Simulation summary

With r2SCAN meta-GGA, we obtain for Pb₂Sn₂Se₂TeS (Cm) (under uniaxial strain of +1.6% in the [010] direction, other dimensions fixed) (remark: without LO-TO splitting) a top zone-centre optical mode of 178 cm-1.
Calculations on MgV₂S₆ (C2/m) with r2SCAN meta-GGA (remark: without LO-TO splitting) yield a top zone-centre optical mode of 544 cm-1.
With r2SCAN meta-GGA, we obtain for In₇P₆As (R3m) (remark: without LO-TO splitting) a top zone-centre optical mode of 335 cm-1.
With DFT (PBEsol), we obtain for ScGaO₃ (P6₃/mmc) (remark: without LO-TO splitting) a top zone-centre optical mode of 672 cm-1.
Calculations on Hf₂Pd₃Ag (P4mm) (+1% strain applied along the [001] axis) with PET-OMat-S (machine-learned potential) (remark: without LO-TO splitting) yield a top zone-centre optical mode of 174 cm-1.
With r2SCAN meta-GGA, we obtain for Mg2Be3STe4 (R3m) (remark: without LO-TO splitting) a top zone-centre optical mode of 589 cm-1.
Calculations on PbSn (R-3m) (-1% strain applied along the [1-100] axis) with r2SCAN meta-GGA (remark: without LO-TO splitting) yield a top zone-centre optical mode of 163 cm-1.
Calculations on Ca₂CoNiIn₄ (Amm2) (same cell size and shape as Ca₂NiAuIn₄) with MACE-MPA-0 (machine-learned potential) (remark: without LO-TO splitting) yield a top zone-centre optical mode of 153 cm-1.
With DFT (PBEsol), we obtain for Ba₂SrSeO₆ (Fm-3m) (remark: without LO-TO splitting) a top zone-centre optical mode of 721 cm-1.
With r²SCAN+D3(BJ), we obtain for GaCl₂I (C2/m) (remark: without LO-TO splitting) a top zone-centre optical mode of 415 cm-1.
With DFT (PBEsol), we obtain for KAuC2 (P42/mmc) (-1.2% biaxial strain in the (001) plane) (remark: without LO-TO splitting) a top zone-centre optical mode of 2056 cm-1. Experimentally, unstrained KAuC2 (P4/mmm) has a highest zone-centre phonon of 1997 cm⁻¹ (powder, Raman).
Calculations on baddeleyite-type titanium dioxide with r²SCAN+D3(BJ) (remark: without LO-TO splitting) yield a top zone-centre optical mode of 803 cm-1. In experiments on TiO2 (rutile, P42/mnm), the highest zone-centre phonon is 826 cm⁻¹ (B2g, highest Raman-active mode).
With SevenNet-l3i5 (machine-learned potential), we obtain for lutetium stannate (C2/m) (remark: without LO-TO splitting) a top zone-centre optical mode of 863 cm-1.
With r2SCAN meta-GGA, we obtain for ordered AlP₀.₈As₀.₂ (I-4m2) (-2.4% strain applied along the [100] axis) (remark: without LO-TO splitting) a top zone-centre optical mode of 490 cm-1.
Calculations on Cs₃K₂AgSb₂ (R-3m) with r2SCAN meta-GGA (remark: without LO-TO splitting) yield a top zone-centre optical mode of 178 cm-1.
With r2SCAN meta-GGA, we obtain for PbB₂HfS₆ (R-3) (remark: without LO-TO splitting) a top zone-centre optical mode of 820 cm-1.
With r2SCAN meta-GGA, we obtain for Cd₃SnS₃Te (R3m) (same cell size and shape as Cd₃ZnS₃Te) (remark: without LO-TO splitting) a top zone-centre optical mode of 292 cm-1.
With MACE-MPA-0 (machine-learned potential), we obtain for PtPbPO6 (P312) (remark: without LO-TO splitting) a top zone-centre optical mode of 652 cm-1.
Calculations on Hf₃CB₂ (I4/mmm) with DFT (PBEsol) (remark: without LO-TO splitting) yield a top zone-centre optical mode of 570 cm-1.
With r2SCAN meta-GGA, we obtain for WMoVCrC₂ (P4mm) (same cell size and shape as NbMoVCrC₂) (remark: without LO-TO splitting) a top zone-centre optical mode of 682 cm-1.
Calculations on matlockite-type BaFCl (P4/nmm) with HSE06 hybrid DFT (remark: without LO-TO splitting) yield a top zone-centre optical mode of 278 cm-1.
Calculations on zirconium dioxide (P4₂/nmc) with DFT (PBEsol) (remark: without LO-TO splitting) yield a top zone-centre optical mode of 641 cm-1. Experimentally, ZrO2 (P42/nmc) has a highest zone-centre phonon of 648 cm⁻¹ (tetragonal, powder, Raman spectroscopy).
Calculations on barium hexafluoroiridate(IV) (R-3m) with r2SCAN meta-GGA (remark: without LO-TO splitting) yield a top zone-centre optical mode of 623 cm-1.
Calculations on B₇NP₆ (R3) (same cell size and shape as B₇NAs₆) with r2SCAN meta-GGA (remark: without LO-TO splitting) yield a top zone-centre optical mode of 754 cm-1.
With HSE03, we obtain for CaMgPH (R-3m) (+1% biaxial strain in the (11-20) plane) (remark: without LO-TO splitting) a top zone-centre optical mode of 1157 cm-1.
With GAM, we obtain for ordered AlP₀.₅As₀.₅ (P2₁/m) (remark: without LO-TO splitting) a top zone-centre optical mode of 420 cm-1.
Calculations on BaPtPb₃ (I4mm) with DFT (PBEsol) (remark: without LO-TO splitting) yield a top zone-centre optical mode of 140 cm-1.
Calculations on corundum-type vanadium(III) oxide (R-3c) (under biaxial strain of -3.6% in the (10-10) plane) with r2SCAN meta-GGA (remark: without LO-TO splitting) yield a top zone-centre optical mode of 611 cm-1.
With PBEsol+D3(BJ), we obtain for wurtzite cadmium telluride (+3% (11-20) biaxial strain, out-of-plane dimension fixed) (remark: without LO-TO splitting) a top zone-centre optical mode of 143 cm-1. Experiment gives unstrained CdTe (F-43m) a highest zone-centre phonon of 141 cm⁻¹ (Raman scattering).
Calculations on Ti3CuAl2 (Pm) with DFT (PBEsol) (remark: without LO-TO splitting) yield a top zone-centre optical mode of 363 cm-1.
Calculations on Sr₆Bi₃IBr₂ (C2/m) (under biaxial strain of +4.5% in the (001) plane) with DFT (PBEsol) (remark: without LO-TO splitting) yield a top zone-centre optical mode of 123 cm-1.
With DFT (PBEsol), we obtain for indium tantalate (Cmmm) (sheared by +3% between the [010] and [100] axes) (remark: without LO-TO splitting) a top zone-centre optical mode of 791 cm-1. When unstrained InTaO4 (P2/c) is measured, the highest zone-centre phonon is 829 cm⁻¹ (powder, Raman scattering).